Q: What does HSE03 give for hafnium titanium tin oxide (Hf₂TiSnO₈) in Cm?
A: The theoretical energy gap is 4.38 eV.

Task: estimate the SCAN result for Mg₂Zn₂SiGeO₈ in Cm.
Answer: theoretical energy gap 3.33 eV

Task: estimate the GW (G0W0 from PBE) result for BaSrMgWO₆ in F-43m.
Answer: theoretical energy gap 4.39 eV

Q: What does LDA give for the (001) surface of TiGe2O6 in C2 (5.8 Å film)?
A: The theoretical energy gap is 2.65 eV.

Experimentally, bulk ZnSe (wurtzite, P63mc) has a band gap of 2.8 eV.
Task: estimate the HSE06@PBE result for the (10-10) surface plane of wurtzite ZnSe (d_slab = 10.4 Å).
Answer: theoretical energy gap 2.71 eV

Measurements on bulk InGaO3 (β-Ga2O3 type, C2/m) find a band gap of 3.3 eV (approximate).
Q: What does LDA give for the (0001) surface of InGaO3 in R-3 (14.1 Å film)?
A: The theoretical energy gap is 1.65 eV.

Measurements on WTe2 (6-layer polytype, Pmn21) find a band gap of 0.03 eV (film, doped, 2 layers, 10 K, ARPES).
Q: What does PBE0@PBE give for a sheet of 2H-WTe2 in P63/mmc (2 layers)?
A: The theoretical energy gap is 2.07 eV.

Task: estimate the LDA result for the (100) surface plane of α-TiPt (d_slab = 9.1 Å).
Answer: theoretical energy gap 0.00 eV

Q: What does PBEsol+D3(BJ) give for MgCdZnO3 in P3m1?
A: The theoretical energy gap is 1.03 eV.

Task: estimate the HSE06@PBE result for WSeTe in P6₃mc.
Answer: theoretical energy gap 1.18 eV

Task: estimate the revPBE result for the (010) surface plane of lithium silver chloride (Li₂AgCl₃) in Immm (d_slab = 7.9 Å).
Answer: theoretical energy gap 3.15 eV

Task: estimate the HSE06@PBE result for a thin (110)-oriented layer of indium antimonide (InSb) (slab thickness of about 12 Å).
Answer: theoretical energy gap 1.07 eV

Q: What does PBE0@PBE give for the (11-20) surface plane of yttrium aluminum oxide (YAlO₃) in R-3c (d_slab = 10.6 Å)?
A: The theoretical energy gap is 6.38 eV.

Task: estimate the r2SCAN result for strontium magnesium iridium oxide (Sr₃MgIrO₆) in R-3c.
Answer: theoretical energy gap 0.00 eV

Q: What does HSE06 give for the (110) surface plane of rubidium sodium titanium fluoride (RbNaTiF₆) in F-43m (d_slab = 9.0 Å)?
A: The theoretical energy gap is 6.33 eV.

When ZrSiO4 (phase not stated) is measured, the band gap is 6.5 eV.
Q: What does HSE06@PBE give for scheelite-type ZrSiO₄?
A: The theoretical energy gap is 6.43 eV.

Task: estimate the r2SCAN result for the (11-20) surface plane of tungsten molybdenum nitride (W₂MoN₃) in P-6m2 (d_slab = 5.7 Å).
Answer: theoretical energy gap 0.00 eV

Q: What does HSE06@PBE give for mercury zinc sulfide (HgZnS₂) in R3m?
A: The theoretical energy gap is 1.34 eV.

Q: What does optB88-vdW give for TiZrPTe₂ in C2/m?
A: The theoretical energy gap is 0.00 eV.

When bulk MgAgSb (I-4c2) is measured, the band gap is 0.16 eV (estimate from experiment).
Task: estimate the PBEsol result for the (110) surface plane of magnesium silver antimonide (MgAgSb) in F-43m (d_slab = 4.6 Å).
Answer: theoretical energy gap 0.00 eV

Experimentally, SnSe (alpha phase, Pnma) has a band gap of 1.4 eV (few layers, film, 6 layers, 4.2 K, scanning tunneling spectroscopy).
Task: estimate the SCAN result for a 2D form of alpha-SnSe (1-layer-thick film).
Answer: theoretical energy gap 1.10 eV

Q: What does revPBE give for the (110) surface plane of CsCl-type LiPb (d_slab = 9.9 Å)?
A: The theoretical energy gap is 0.00 eV.

Task: estimate the LDA result for a 2D form of SnGe₂S₃Se₃ in P31m (1-layer-thick film).
Answer: theoretical energy gap 0.25 eV

Task: estimate the WC result for the (010) surface plane of Ru₂PAs in Pmn2₁ (d_slab = 5.6 Å).
Answer: theoretical energy gap 0.00 eV

Q: What does optB88-vdW give for the (0001) surface plane of Re₃Ni intermetallic in P6₃/mmc (d_slab = 6.6 Å)?
A: The theoretical energy gap is 0.00 eV.

Task: estimate the WC result for the (001) surface plane of tungsten molybdenum silicide (W₂MoSi₆) in C2/m (d_slab = 4.5 Å).
Answer: theoretical energy gap 0.00 eV

Task: estimate the PBEsol result for the (100) surface plane of indium gallium aluminum nitride (InGaAl₂N₄) in I-4 (d_slab = 11.3 Å).
Answer: theoretical energy gap 0.46 eV

Q: What does PBE give for cesium rubidium lutetium selenide (CsRbLu₂Se₄) in C2/m?
A: The theoretical energy gap is 1.92 eV.

Task: estimate the PBE result for GeSi₂N₄ in I-42d.
Answer: theoretical energy gap 3.05 eV

In experiments on InSe (R3m), the band gap is 1.29 eV (γ).
Task: estimate the LDA result for indium selenide (InSe) in R3m (remark: doubtful: the gap is so narrow that the bands may be crossed or inverted).
Answer: theoretical energy gap 0.14 eV

Task: estimate the HSE06@PBE result for the (010) surface plane of Al₆As₅P in Cm (d_slab = 18.1 Å).
Answer: theoretical energy gap 1.65 eV

Q: What does r²SCAN+rVV10 give for Sn₃S₂Se₄ in R3?
A: The theoretical energy gap is 1.13 eV.